AlGaP2 [P3m1] by PBE -> a 3.884 Å, lattice constant c 12.77 Å, volumetric mass density 3.158 g/cm³, average nearest-neighbour interatomic distance 2.381 Å, minimum interatomic distance 2.379 Å
TiMoGe2Si2 [F222], (110) surface, 8.4 Å film by r²SCAN -> density of states N(E) averaged over approximately E<sub>F</sub> ± 0.2 eV 0.513 states/eV per atom
monoclinic Hf<sub>3</sub>ZrTi<sub>2</sub>N<sub>6</sub> [P2/m], neutral C<sub>i</sub>, simulation box of 24 atoms by revPBE -> density of states N(E) averaged over approximately E<sub>F</sub> ± 0.4 eV 0.320 states/eV per atom
monoclinic SnPbSi<sub>4</sub>C<sub>2</sub>Ge<sub>4</sub> [Cm] by PBEsol -> volume 19.4 Å^3/atom
rock-salt ZrN [Fm-3m] by PBE -> density of states N(E) averaged over approximately E<sub>F</sub> ± 0.2 eV 0.322 states/eV per atom, Fermi-surface average of v<sub>F</sub> 10.50 10⁵ m/s
orthorhombic NbMo<sub>2</sub> [Fmmm] by PET-OMAD-S (machine-learned potential) -> volume 16.0 Å^3/atom
trigonal TiPtSe<sub>4</sub> [P-3m1], Sb<sub>Pt</sub>, 1 of 6 replaced by LDA (remark: doubtful: it includes the strain energy of another functional's geometry) -> substitution energy E<sub>sub</sub> 0.57 eV
half-Heusler LuAuSn(110) surface, film thickness 7.0 Å by PBEsol -> density of states N(E) averaged over approximately E<sub>F</sub> ± 0.2 eV 0.944 states/eV per atom
baddeleyite-type NbNO [P2<sub>1</sub>/c], C<sub>N</sub>, 12.5% C doping by PBE -> calculated largest energy gap near the Fermi level 0.900 eV, calculated gap between the highest occupied and lowest unoccupied levels 0.000 eV; vs measured: NbNO (P21/c): optical gap 2.1 eV (at an unstated temperature, on a film)
layered LiTiO<sub>2</sub> [R-3m], Zn<sub>Li</sub>, 1 of 7 replaced by PBEsol -> substitution energy E<sub>sub</sub> 3.23 eV
K2PtC2 [P-3m1], (11-20) surface, 12.7 Å film by HSE06@PBE -> ionization potential 3.23 eV
rhombohedral BaCaF<sub>4</sub>(11-20) surface [R-3m], film thickness 4.1 Å by PW91 (remark: doubtful: it includes the strain energy of another functional's geometry) -> surface formation energy 0.29 J m-2
monoclinic MgCd<sub>3</sub>O<sub>4</sub>(010) surface [Cm], film thickness 7.1 Å by LDA -> ionization potential 6.20 eV
monoclinic HfZrSe<sub>4</sub> [P2<sub>1</sub>/m], sheet, number of layers: 2 by PBE+D3(BJ) (remark: doubtful) -> conduction-band effective mass 0.35 m₀
rhombohedral ZrTaC<sub>2</sub> [R-3m], neutral H<sub>i</sub>, simulation box of 28 atoms by LDA -> density of states N(E) averaged over approximately E<sub>F</sub> ± 0.4 eV 0.269 states/eV per atom
AuCu3-type LaSn<sub>3</sub>, neutral La<sub>i</sub>, supercell size: 32 atoms, chemical potential limit: La-rich by PBE (remark: doubtful: it includes the strain energy of another functional's geometry) -> ΔE<sub>f</sub> 1.80 eV